At the PBE level, Sr2TiMoO6 (space group #87) (-4.5% strain along [100], no Poisson relaxation) shows a D(E) averaged from about 0.2 eV below to about 0.2 eV above EF of 0.331 states/eV per atom, a uniaxial tensile stress (negative in compression) of -14.05 GPa and a spin polarization near the Fermi level of 7.30 %. According to optB86b-vdW, TaVWN3 (space group Amm2) (remark: doubtful: it includes the strain energy of another functional's geometry) has an E_form of -1.02 eV per atom. At the AM05 level, Mg4Zn3O7 (space group #44) shows an effective mass of electrons of 0.26 mₑ. At the PBE level, spinel zinc aluminum selenide shows an average volume per atom of 21.8 Å3/atom. In the lab, ZnAl2Se4 (I-4) shows a volume of 23.58 Å³/atom (diffraction). According to r²SCAN, PdCo2Ni (space group #11) has a net magnetization of 1.19 μ_B/atom. According to r2SCAN+D3(BJ), AuO2F6 (space group #2) has an average volume per atom of 12.5 Å3/atom. As measured, AuO2F6 (P-1) has a volume of 13.06 Å³/atom (diffraction). At the GFN1-xTB (tight binding) level, In2Al5As5Sb2 (space group #160) shows an average volume per atom of 24.2 Å3/atom. According to r²SCAN, CsLuTi2O6 (space group #38) (pressure: 3 GPa) has a harmonic average of the effective mass of holes over crystal directions of 1.467 mₑ. At the HSE06 level, BiAl3O6 (space group #146) shows a calculated smallest valence-to-conduction band gap at the same k-point of 4.018 eV. According to LDA, Nb3Ga (space group #221) has a calculated E_gap of 0.00 eV. In the lab, Nb3Ga (A15, Pm-3n) shows a band gap of 0 eV (a metal, no gap). At the PBEsol level, LiGaSTe (space group #160) shows a harmonic average of the effective mass of holes over crystal directions of 0.309 mₑ. At the MACE-MPA-0 (machine-learned potential) level, Ti3GeO8 (space group Cmmm) (-1.2% biaxial strain in the (010) plane) shows a strain energy of 5.319 meV atom⁻¹ and an average in-plane normal stress (+ tensile, − compressive) of -6.986 GPa. At the WC level, AgGa (space group #221) shows a D(E) averaged from about 0.2 eV below to about 0.2 eV above EF of 0.359 states/eV per atom and an average vF of 11.59 10⁵ m/s. At the MACE-MPA-0 (machine-learned potential) level, TiTaAlC (space group #164) (P-3m1 atomic arrangement with 17% mixed pairs) shows an average volume per atom of 14.1 Å3/atom. At the r²SCAN level, CrMnP2S6 (space group #5) (biaxially strained by +1.5% in the (001) plane) shows a net magnetization of 0.75 μ_B/atom. At the PBEsol level, tin disulfide (space group #180) shows a calculated smallest valence-to-conduction band gap at the same k-point of 0.718 eV. When SnS2 (CdI2 type (C6), P-3m1) is measured, the smallest direct gap is 2.88 eV (direct transition, optical absorption).